Simulation summary

Fr₂LiScBr₂Cl₄ (I4/mmm, No. 139); r2SCAN; computed Eg 3.82 eV
HgZn₄Se₂Te₃ (R3m, No. 160); HSE06; computed Eg 0.64 eV
WTiSe3Te (P3m1); HISS; computed Eg 0.00 eV
Cd₂ZnSe₃ (Imm2, No. 44); HSE06; computed Eg 1.69 eV; vs expt.: Cd2ZnSe3 (alloy, P63mc): band gap = 1.99 eV (295 K, photoluminescence)
Be₄CdZn₃S₈ (P3m1, No. 156); PBEsol0; computed Eg 3.87 eV
Pd₂P (Fm-3m, No. 225), at the lattice parameters of Cu₂P; PBEsol; computed Eg 0.00 eV
AuIn3As2Te2 (P-4m2), at 8 GPa; HISS; computed Eg 0.70 eV
CuCNSe (R3m, No. 160); LAK; computed Eg 2.10 eV
half-Heusler TiNiGe; LC-ωPBE; computed Eg 5.08 eV
Ti₂NiAl₃ (R-3m, No. 166), at the lattice parameters of Ti₂PdAl₃; PBEsol; computed Eg 0.00 eV
Ag₂H₆P₂IBr (Pm, No. 6); optB88-vdW; computed Eg 2.27 eV
Zn2PbSeS3 (Cm); HSE06; computed Eg 1.50 eV
CsAg2F3 (Immm); r²SCAN+D3(BJ)-ATM+SOC; computed Eg 0.90 eV
Li₂NaInCl₆ (R3, No. 146), (10-10)-plane biaxial strain: -2.4%; LDA; computed Eg 3.52 eV
GdCuOSe (P4/nmm, No. 129), +1.5% uniaxial strain parallel to [100]; AM05+U; computed Eg 1.79 eV
Al₄Pt₂GaGe (P-6m2, No. 187); r²SCAN-L; computed Eg 0.00 eV
β-magnesium silicide, (001)-plane biaxial strain: -1%; LC-ωPBE; computed Eg 4.26 eV; vs expt.: unstrained Mg2Si (antifluorite, Fm-3m): band gap = 0.77 eV (0 K, indirect)
ordered W₀.₂₅Mo₀.₇₅Te₂ (Imm2, No. 44), (010)-plane biaxial strain: +3%; GW (G0W0@r²SCAN); computed Eg 0.80 eV
RbAlC₂O₆ (R-3, No. 148); mBJ; computed Eg 7.00 eV
KCaBiI₆ (P312, No. 149), (0001)-plane biaxial strain: -0.8%; HSE06; computed Eg 3.65 eV
beta-gallium selenide (P6₃/mmc, No. 194), at p = 0.5 GPa; GW (G0W0@HSE06); computed Eg 2.24 eV; vs expt.: GaSe (P63/mmc) at ambient pressure: band gap = 2.0 eV
fergusonite lutetium niobate (C2/c, No. 15), +0.8% uniaxial strain parallel to [100]; HSE06; computed Eg 5.27 eV
BaBiO₂I (I4mm, No. 107); M08-HX; computed Eg 5.55 eV
Ag₂ZnSnSe₃S (Cm, No. 8); BEEF-vdW; computed Eg 0.00 eV